{"formula": "ordered Ga0.4Al0.6N", "sg": "R3m", "case": "at 2 GPa", "xc": "PBEsol", "cell volume per atom [Å³/atom]": 10.7}
{"formula": "AlPbAgTe3", "sg": "Cm", "case": "in the unit cell of AgCdAlTe3", "xc": "HSE06", "calculated lowest direct bandgap [eV]": 1.636}
{"formula": "Zn5S2SeTe2", "sg": "R3m", "xc": "AK13", "electron band mass [m_e]": 0.24}
{"formula": "Ca4MgO5", "sg": "I4/m", "xc": "HSE06", "remark": "doubtful", "electron band mass [m_e]": 0.59}
{"formula": "YCuTe2", "sg": "R3m", "xc": "HSE06", "remark": "without LO-TO splitting", "highest phonon wavenumber at q = 0 (without LO–TO splitting) [1/cm]": 226}
{"formula": "CsRbTe", "sg": "F-43m", "xc": "PBEsol", "electron band mass [m_e]": 0.31}
{"formula": "Tl2LaRbBr6", "sg": "R3", "xc": "r2SCAN+SOC", "remark": "doubtful: it includes the strain energy of another functional's geometry", "formation energy per atom [eV/atom]": -1.77}
{"formula": "BaHBrCl", "sg": "Pm", "xc": "N12", "formation energy per atom [eV/atom]": -1.73}
{"formula": "TaP", "sg": "I4_1md", "xc": "PBEsol", "lowest zone-center optical phonon frequency (negative if imaginary) [1/cm]": 144.5}
{"formula": "InNaCl4", "sg": "I-4", "xc": "PBEsol", "cell volume per atom [Å³/atom]": 33.3}
{"formula": "SnAg2BaS2Se2", "sg": "C2", "case": "(001) biaxial strain, ε = +1%", "xc": "PBEsol", "remark": "doubtful: the gap is so narrow that the bands may be crossed or inverted", "calculated lowest direct bandgap [eV]": 0.398}
{"formula": "orthorhombic PtGe", "case": "(100) biaxial strain, ε = -1.5%", "xc": "r2SCAN+SOC", "cell volume per atom [Å³/atom]": 16.2, "observed": "unstrained PtGe (Pnma): volume 16.14 Å³/atom (diffraction)"}
{"formula": "SnGa3", "sg": "Pm-3m", "xc": "HSE06", "calculated band gap E_g [eV]": 0.00}
{"formula": "Na2Al2OSe3", "sg": "C2", "xc": "r2SCAN+D4", "electron band mass [m_e]": 0.27}
{"formula": "MgAl2GeN4", "sg": "I-42m", "xc": "SevenNet-0 (machine-learned potential)", "formation energy per atom [eV/atom]": -1.01}
{"formula": "BiSbSTeSe", "sg": "Cm", "xc": "SevenNet-0+D3(BJ) (machine-learned potential)", "cell volume per atom [Å³/atom]": 27.9}
{"formula": "IrCsTe2", "sg": "R-3m", "case": "uniaxially strained by +2.25% along [0001]", "xc": "PBEsol", "remark": "doubtful", "static ε_r": 16.4}
{"formula": "W2SrBaO8", "sg": "I-4m2", "xc": "PBEsol", "calculated band gap E_g [eV]": 4.46}
{"formula": "PtNiSi", "sg": "P3m1", "xc": "PBEsol", "remark": "without LO-TO splitting", "highest phonon wavenumber at q = 0 (without LO–TO splitting) [1/cm]": 386}
{"formula": "Ga2BNAs2", "sg": "Cm", "xc": "TM", "electronic density of states near the Fermi level (within about 0.4 eV) [states/eV per atom]": 0.101}
{"formula": "CuCl3", "sg": "C2/m", "case": "uniaxially strained by -2.4% along [001]", "xc": "r2SCAN+D3(BJ)", "magnetization M [μB/atom]": 0.00}
{"formula": "GaO", "sg": "F-43m", "xc": "SevenNet-l3i5 (machine-learned potential)", "formation energy per atom [eV/atom]": -0.97}
{"formula": "MgLa2TiO6", "sg": "C2/m", "xc": "HSE06+BSE", "remark": "doubtful", "E_b^exc of the direct-exciton ground state [eV]": 0.760, "lowest bright exciton energy [eV]": 4.461, "refractive index at λ = 589 nm from the Bethe–Salpeter equation": 2.279}
{"formula": "half-Heusler PtTiGe", "sg": "F-43m", "xc": "HSE06", "remark": "doubtful: it includes the strain energy of another functional's geometry", "formation energy per atom [eV/atom]": -1.04}
{"formula": "ordered Mg0.2Zn0.8Te", "sg": "I-4", "xc": "PET-OMat-S (machine-learned potential)", "formation energy per atom [eV/atom]": -0.55}
{"formula": "ScGa2AlN4", "sg": "Cmmm", "xc": "r2SCAN", "longest Ga bond length in the first coordination shell [Å]": 2.136}
{"formula": "Cr2TiMo3V6", "sg": "Immm", "xc": "HSE03", "electronic density of states near the Fermi level (within about 0.4 eV) [states/eV per atom]": 0.901, "mixing enthalpy with respect to Fm-3m V2MoCr and Fm-3m V2MoTi [meV atom⁻¹]": -4.173}
{"formula": "ZnCd2MgTe4", "sg": "R3m", "xc": "r2SCAN", "electron band mass [m_e]": 0.13}
{"formula": "Zr2NbC", "sg": "Cmcm", "xc": "r2SCAN", "calculated band gap E_g [eV]": 0.00}
{"formula": "orthorhombic TaLaO4", "case": "(010) biaxial strain, ε = -1.2%", "xc": "PBEsol", "cell volume per atom [Å³/atom]": 13.3, "observed": "unstrained TaLaO4 (Cmc21): volume 13.70 Å³/atom (diffraction)"}
{"formula": "ZB GaAs", "case": "under +1.5% shear between [110] and [001]", "xc": "PBEsol", "strain energy [meV atom⁻¹]": 0.883, "shear stress [GPa]": 0.821}
{"formula": "TiMnF6", "sg": "P-1", "xc": "r2SCAN", "formation energy per atom [eV/atom]": -3.43}